Simulation summary

crystal, space group, system, theory, remark, result, measured
Ba2ZrTiO6, P4mm, -, rSCAN, -, calculated energy gap 2.82 eV, "Ba2ZrTiO6 (alloy, Pm-3m): band gap 3.3 eV (diffuse reflectance)"
1T-TaS2, P-3m1, "Cl(S), substitution level 1/18", PET-MAD-S 1.6 (machine-learned potential), doubtful: it includes the strain energy of another functional's geometry, ΔE_sub -0.91 eV, -
Al2CS, R3m, "(11-20) surface, 5.2 Å film", DFT (LDA), doubtful: it includes the strain energy of another functional's geometry, surface energy 1.60 J m-2, -
GeSiN2O(001), P21, thickness t = 14.4 Å, DFT-HSE06, -, calculated energy gap 4.25 eV, -
ordered In0.25Ga0.25Al0.5Sb, P222, "Cd(Al) (6-fold site), substitution level 1/8", DFT-PBE, -, density of states within about 0.4 eV of the Fermi energy 0.367 states/eV per atom, -
ScGa2AlO6, R3, -, DFT-PBEsol, -, mean clamped-ion dielectric constant 4.272; isotropically averaged refractive index n(λ → ∞) 2.067; optical anisotropy Δn (ne − no) -0.039, -
white tin (Sn), -, "(100) surface plane, thickness t = 17.5 Å", DFT-PBEsol, -, surface energy 0.56 J m-2, Sn (I41/amd): mean surface energy 0.68 J/m² (solid at melting point)
Pb2TeS, P4/mmm, -, DFT (LDA), doubtful: the cell and its end members may not have kept one structure, formation energy referenced to the Fm-3m phases of PbS and PbTe 91.56 meV/atom, -
InAlN2, Cm, "C substituting for N (site 4 of 6), 1 in 18", SevenNet-l3i5 (machine-learned potential), -, ΔE_sub 3.28 eV, -
rock salt MgSe(001), Fm-3m, thickness t = 10.9 Å, DFT-r2SCAN, -, ionization potential (IP) 5.64 eV, -
RuCoNi(001), P21/m, thickness t = 12.3 Å, PET-OMat-S (machine-learned potential), -, surface energy 2.29 J m-2, -
ordered In0.5Ga0.5Te(11-20), R-3m, thickness t = 6.4 Å, DFT-r2SCAN, -, work function 4.46 eV, -
TiNbSi4, Amm2, -, PET-MAD-S 1.6 (machine-learned potential), -, bulk elastic modulus 140 GPa, -
TaWMoN3, P3m1, "O(N) (next to 3 Mo and 3 Ta), substitution level 1/12", DFT-PBEsol, -, density of states within about 0.4 eV of the Fermi energy 0.310 states/eV per atom, -
ordered In0.4Ga0.6As0.8Sb0.2(11-20), R3m, thickness t = 6.3 Å, DFT-PBEsol, -, surface energy 0.58 J m-2, -
TiMo2S4, C2/m, -, DFT (LDA), -, density of states within about 0.2 eV of the Fermi energy 0.695 states/eV per atom, -
MgCd5S3Te3, Pm, -, HSE06@PBE, -, calculated maximum bandgap in the neighbourhood of the Fermi energy 1.295 eV; calculated ε(lowest unoccupied) − ε(highest occupied) 1.295 eV, -
InGaAlN3(010), Cm, thickness t = 14.7 Å, DFT-PBEsol, -, surface energy 1.72 J m-2, -
CoNi2(0001), P-3m1, thickness t = 18.0 Å, DFT-r2SCAN, doubtful: it includes the strain energy of another functional's geometry, surface energy 1.94 J m-2, -
Ni2Cu(11-20), P-3m1, thickness t = 3.8 Å, DFT-PBE, -, net spin moment 0.43 μ_B/atom, -
Hf4CN2, I-4m2, "As(N) (site 1 of 2), substitution level 1/10", MACE-MPA-0 (machine-learned potential), -, ΔE_sub 3.99 eV, -
CuPt-ordered GaAlAs2, R3m, -, HSE06@PBE, -, calculated energy gap 1.34 eV, -
ordered MgGe0.5Si0.5O3, R3, "neutral Mg(Ge), 40-atom host supercell", DFT-r2SCAN, -, net μ_spin per cell 2 μB; maximum local spin moment 0.163 μB, -
HfSTe, P3m1, "2D sheet, 2 ML", PBE+D3(BJ), doubtful, work function 4.83 eV, -
Zr2Pt2GeSi, R3m, -, HSE06@PBE, -, calculated Eg^dir 2.055 eV, -
NbMo, Cmm2, -, DFT-r2SCAN, -, lattice parameter a 3.214 Å; unit-cell edge length b 4.583 Å; unit cell dimension c 13.61 Å, -
ordered Si0.5Ge2.5N4, R-3m, -, DFT-PBEsol, -, formation energy -0.29 eV per atom, -
Zr2Ag(001), I4/mmm, thickness t = 12.1 Å, DFT-PBE, -, density of states within about 0.2 eV of the Fermi energy 1.426 states/eV per atom, -
ordered Hg0.4Zn0.6S0.8Se0.2(010), Imm2, thickness t = 7.9 Å, DFT-HSE06, -, electron affinity (EA) 3.94 eV, -
TiTaRu2, P4/mmm, -, DFT-PBEsol, -, density of states within about 0.4 eV of the Fermi energy 0.916 states/eV per atom, -
1T-ZrTe2, P-3m1, "Sb(Te), substitution level 1/18", DFT (LDA), doubtful: it includes the strain energy of another functional's geometry, ΔE_sub 1.10 eV, -
ScCu3In2O6(010), C2/m, thickness t = 4.9 Å, r2SCAN+rVV10, -, electron affinity (EA) 3.67 eV, -